First-principles data

## RuS2 (ruthenium disulfide) (Pnnm), (001) surface plane, 19.8 Å slab
r²SCAN results
surface energy per unit area: 1.58 J m-2

## SrCu4As2 (R-3m)
r²SCAN results
cell parameter a: 4.159 Å
unit cell dimension c: 23.60 Å
measured: a = 4.203, c = 23.452 Å (diffraction)

## ordered WS1.75Te0.25 (P3m1), Mo incorporated on the W sublattice (site 4 of 4), 1 in every 12 substituted
PBEsol results
remark: doubtful: it includes the strain energy of another functional's geometry
energy of substitution: -0.16 eV

## GdPt3, slab cut parallel to the (111) plane, slab thickness of about 9 Å
r²SCAN results
density of states N(E) averaged over approximately E_F ± 0.2 eV: 0.804 states/eV per atom
spin polarisation near the Fermi level: 4.07 %
maximum site-projected spin moment: 7.034 Bohr magnetons

## TaRe (Cmmm), Sc incorporated on the Ta sublattice, 1 in every 16 substituted
LDA results
energy of substitution: 0.21 eV

## NbWS4 (Cm), nanosheet, number of layers: 1
PBE+rVV10L results
remark: doubtful: it includes the strain energy of another functional's geometry
formation energy from the elements: -0.92 eV atom⁻¹

## ordered HfSn0.5Si0.5O4 (I-4m2)
HSE06 results
calculated maximum bandgap in the neighbourhood of the Fermi energy: 5.313 eV
calculated energy separation between the highest filled and lowest empty states: 5.313 eV

## VF3 (vanadium(III) fluoride) (R-3c)
BLYP results
remark: doubtful
density of states N(E) averaged over approximately E_F ± 0.4 eV: 0.658 states/eV per atom
spin polarisation near the Fermi level: 100 %

## TiNbSi4 (F222)
PBE results
density of states N(E) averaged over approximately E_F ± 0.2 eV: 0.253 states/eV per atom

## ordered Cd0.75Hg0.25S0.25Te0.5Se0.25 (Cm), neutral Hg vacancy, 32-atom cell, μ_i = μ_i(pure element)
MACE-MPA-0 (machine-learned potential) results
formation energy E_f: 0.96 eV

## In3P2Sb (I-4m2), (100) surface plane, 4.3 Å slab
PBEsol results
surface energy per unit area: 0.46 J m-2

## Ni6AsP2 (P-6)
MACE-MPA-0 (machine-learned potential) results
formation energy from the elements: -0.42 eV atom⁻¹

## TaVC2 (P4/mmm), (110) surface plane, 8.7 Å slab
r²SCAN results
E_vac − E_F: 3.80 eV

## 4H-tin disulfide (P63mc), nanosheet, 3 layers thick
HSE06@PBE results
ionization potential: 7.21 eV
measured: SnS2 (P-3m1): ionisation energy = 6.54 eV

## CoNiSi4 (P-1), neutral Si vacancy (site 2 of 4), 36-atom cell, μ_i = μ_i(pure element)
PBEsol results
formation energy E_f: 2.44 eV

## ordered Hg0.5Zn0.5Se (P63mc)
PBEsol results
shear modulus (VRH average): 18.94 GPa
Hill-averaged Young's modulus: 51.11 GPa
elastic stiffness coefficient c11: 78.81 GPa
elastic stiffness coefficient c12: 44.68 GPa
elastic stiffness coefficient c13: 40.35 GPa
elastic stiffness coefficient c33: 101.5 GPa

## CdMnSe2 (Cm), neutral interstitial H, calculated in a cell of 32 atoms
r²SCAN results
net spin magnetization integrated over the cell: 1 Bohr magnetons
maximum site-projected spin moment: 4.319 Bohr magnetons

## B11 ZrAg, (001) surface plane, 19.6 Å slab
PBEsol results
average nearest-neighbor distance ⟨d_NN⟩: 2.867 Å
z_max − z_min of the slab's atomic positions: 17.52 Å
shortest interatomic contact: 2.838 Å

## YScGaN3 (P3m1)
PBEsol results
calculated maximum bandgap in the neighbourhood of the Fermi energy: 0.726 eV
calculated energy separation between the highest filled and lowest empty states: 0.726 eV

## In3GaSb3N (Pm)
PBEsol results
density of states N(E) averaged over approximately E_F ± 0.4 eV: 0.199 states/eV per atom
enthalpy of mixing ΔH_mix from the Pm end members In3GaN4 and In3GaSb4: 152.2 meV/atom

## MnNbSi2 (P21), (001) surface plane, 14.3 Å slab
PBEsol results
surface energy per unit area: 2.00 J m-2

## Sr2Ca2InBi (Pmm2)
r²SCAN results
calculated band gap: 0.00 eV

## rock-salt tin selenide (Fm-3m), (110) surface plane, 10.5 Å slab
SCAN results
surface energy per unit area: 0.41 J m-2

## Ag9In2Sn (P2/m), Cu incorporated on the Ag sublattice (site 4 of 4), 1 in every 18 substituted
LDA (VWN) results
density of states N(E) averaged over approximately E_F ± 0.4 eV: 0.297 states/eV per atom

## AuCuSn2 (P-3m1), (11-20) surface plane, 8.6 Å slab
PBE results
E_vac − E_F: 4.42 eV

## WIrO4 (Cmmm), (100) surface plane, 6.6 Å slab
PBE results
E_vac − E_F: 5.70 eV

## Mo3Te2Se4, sheet
PBEsol results
calculated band gap: 1.39 eV

## TiSnSe4 (Imma)
PBEsol results
formation energy from the elements: -0.69 eV atom⁻¹

## B2 cobalt aluminide (Pm-3m), (110) surface plane, 12.1 Å slab
PBE results
density of states N(E) averaged over approximately E_F ± 0.2 eV: 0.545 states/eV per atom

## InAl4GaN6 (Pm)
PBE results
enthalpy of mixing ΔH_mix from the Pm end members InGa5N6 and InAl5N6: -0.700 meV/atom

## LiFeAs (P4/nmm)
PBEsol results
remark: doubtful
density of states N(E) averaged over approximately E_F ± 0.4 eV: 0.608 states/eV per atom

## Hf2NbTi5Si8 (Pmm2), Y incorporated on the Hf sublattice (site 1 of 2), 1 in every 4 substituted
r2SCAN+rVV10 results
density of states N(E) averaged over approximately E_F ± 0.4 eV: 0.524 states/eV per atom